Calculated properties

Q: What does DFT-r2SCAN give for tetragonal Ga₂GeS in I-42d, tetragonal?
A: The formation energy from the elements is -0.38 eV atom⁻¹.

Q: What does DFT-r2SCAN give for cubic hafnium titanium carbide Hf₃TiC₄ in Pm-3m, cubic?
A: The formation energy from the elements is -1.02 eV atom⁻¹.

Q: What does DFT-r2SCAN give for hexagonal hafnium titanium nitride HfTi₂N in P6₃/mmc, hexagonal?
A: The formation energy from the elements is -1.00 eV atom⁻¹.

Task: estimate the r²SCAN+rVV10 result for triclinic mercury zinc manganese telluride Hg₈Zn₃MnTe₁₂ in P1, triclinic.
Answer: formation energy from the elements -0.28 eV atom⁻¹

Q: What does DFT-HSE06 give for Mg14CdZnO16 in P4/mmm?
A: The formation energy from the elements is -2.57 eV atom⁻¹.

Task: estimate the DFT-r2SCAN result for tetragonal zirconium tin vanadium oxide Zr₁₂Sn₃VO₃₂ in I-42m, tetragonal.
Answer: formation energy from the elements -3.27 eV atom⁻¹

Q: What does DFT-r2SCAN give for cubic zirconium silver nitride Zr₃AgN in Pm-3m, cubic?
A: The formation energy from the elements is -0.83 eV atom⁻¹.

Task: estimate the DFT-r2SCAN result for orthorhombic calcium platinum nitride Ca₂PtN₂ in Immm, orthorhombic.
Answer: formation energy from the elements -0.71 eV atom⁻¹

Task: estimate the DFT-r2SCAN result for trigonal intermetallic Sc₂ZrOs₂Cd in P-3m1, trigonal.
Answer: formation energy from the elements -0.42 eV atom⁻¹

Task: estimate the DFT-r2SCAN result for Ba2Al2I in P63/mmc.
Answer: formation energy from the elements -0.90 eV atom⁻¹

Task: estimate the r²SCAN+rVV10 result for triclinic mercury neptunium oxide Hg₂NpO₄ in P-1, triclinic.
Answer: formation energy from the elements -1.83 eV atom⁻¹

Q: What does r²SCAN+rVV10 give for monoclinic Mo₂TeSe₃ in P2₁/m, monoclinic?
A: The formation energy from the elements is -0.63 eV atom⁻¹.

Q: What does DFT-r2SCAN give for hexagonal Ti₄GeN₂ in P6₃/mmc, hexagonal?
A: The formation energy from the elements is -1.37 eV atom⁻¹.

Task: estimate the DFT-r2SCAN result for hexagonal zirconium aluminum arsenide Zr₆AlAs₂ in P-62m, hexagonal.
Answer: formation energy from the elements -0.83 eV atom⁻¹

Task: estimate the DFT-r2SCAN result for tetragonal intermetallic YAg₂ in I4/mmm, tetragonal.
Answer: formation energy from the elements -0.32 eV atom⁻¹
When YAg2 (I4/mmm) is measured, the formation enthalpy is -79.8 kJ/mol (high-temperature direct synthesis calorimetry).

Task: estimate the DFT-r2SCAN result for hexagonal intermetallic BaPd₃Sn₂ in P6mm, hexagonal.
Answer: formation energy from the elements -0.66 eV atom⁻¹